DFT results

Co4PtFe4 in I4/mmm; MACE-MPA-0 (machine-learned potential); min. optical phonon freq. at Γ (imag. as negative) 105.5 cm⁻¹
Te$_{3}$Se$_{4}$ in C2/m; DFT-LDA; enthalpy of formation 0.08 eV atom⁻¹
Sr$_{4}$CrFeO$_{6}$ in C2/m, +0.8% strain applied along the [001] axis; GGA-PBEsol (remark: doubtful); cell volume per atom 14.2 Å³/atom
Sc$_{2}$Cu$_{9}$Ga in P4/mmm; GGA-PBEsol; enthalpy of formation -0.08 eV atom⁻¹
BaSrIrO4 in Cmmm; GGA-PBEsol; cell volume per atom 14.4 Å³/atom
alpha-molybdic oxide; rev-vdW-DF2; electron effective mass m* 0.93 mₑ
C$_{6}$H$_{13}$ClN$_{2}$ in Cmc2$_{1}$, under an applied pressure of 2 GPa; MACE-MPA-0+D3(BJ) (machine-learned potential) (remark: doubtful: it relaxed to a cell whose proportions differ from the given one's by over 8%; without LO-TO splitting); top zone-centre optical mode 3088 cm⁻¹
BaTi$_{2}$O$_{5}$ (BT2) in C2/m, strained +3.38% in shear between [100] and [010]; MS1 (remark: doubtful: the cells may differ in a second way, such as a distortion that only some of them made, so their differences needn't come from the stated change); theoretical bandgap 2.49 eV; vs experiment: BaTi2O5 (C2): optical gap = 3.4 eV (roughly, at an unstated temperature, from the optical absorption edge, on a single crystal)
ordered InAs$_{0.5}$P$_{0.5}$ in P4/mmm, strained +1.5% in shear between [001] and [110]; BEEF-vdW; theoretical bandgap 0.00 eV
Si$_{4}$CSn$_{3}$ in R3m, under an applied pressure of 1 GPa; GGA-PBEsol; electronic density of states near the Fermi level (within about 0.2 eV) 0.223 states/eV per atom
HgSnBi2 in Pmmn; r²SCAN; enthalpy of formation 0.12 eV atom⁻¹
Mn$_{2}$C in Pnnm, ↑↑↓↓ spin order; HSE (remark: doubtful: it includes the strain energy of another functional's geometry); E − E(FM start) 370.0 meV per Mn atom
SnO (stannous oxide) in Pca2$_{1}$, +3% uniaxial deformation along [100], cell otherwise fixed; SCAN+rVV10; electron effective mass m* 0.53 mₑ
CoCu5Pd3 in Imm2, at 5 GPa; GGA-PBEsol; a-axis length 3.497 Å; lattice parameter b 7.964 Å; unit-cell edge length c 7.843 Å; volumetric mass density 10.58 g/cm3; nearest-neighbor distance averaged over all atoms 2.530 Å; shortest center-to-vertex distance in the Pd coordination polyhedron 2.549 Å
MnGa$_{2}$SbO$_{8}$ in Cmmm; optB86b-vdW+U; electronic density of states near the Fermi level (within about 0.4 eV) 0.384 states/eV per atom; spin polarization near E$_{F}$ 51.18 %; maximum atom-resolved spin moment 2.935 Bohr magnetons
β-zirconium monosilicide in Cmcm, +2.25% strain applied along the [100] axis; DFT-LDA; cell volume per atom 17.2 Å³/atom; vs experiment: unstrained ZrSi (Cmcm): volume = 17.49 Å³/atom (diffraction)
Cu$_{2}$SiTe$_{3}$ in Imm2; GGA-PBEsol; θ$_{D}$^el 239.6 K
Ti$_{2}$As in Pnma; r2SCAN+rVV10 (remark: doubtful: it includes the strain energy of another functional's geometry); enthalpy of formation -0.96 eV atom⁻¹
CrZn$_{3}$Se$_{4}$ in P$\bar{4}$3m, ferromagnetic; r²SCAN (remark: doubtful: it includes the strain energy of another functional's geometry); enthalpy of formation -0.60 eV atom⁻¹
C13H12N2O2 in P-1, at 2 GPa; rVV10 (remark: without LO-TO splitting); top zone-centre optical mode 3146 cm⁻¹
Nb$_{3}$CoNi$_{2}$Si$_{3}$ in P3m1; r²SCAN; enthalpy of formation -0.23 eV atom⁻¹
WVS₄ in Cm; rev-vdW-DF2; enthalpy of formation -1.00 eV atom⁻¹
ZrTi4Se10 in P-3m1, at 4 GPa; r2SCAN+D3(BJ); cell volume per atom 20.6 Å³/atom
LaY4AlO9 in Cm; r²SCAN; enthalpy of formation -3.74 eV atom⁻¹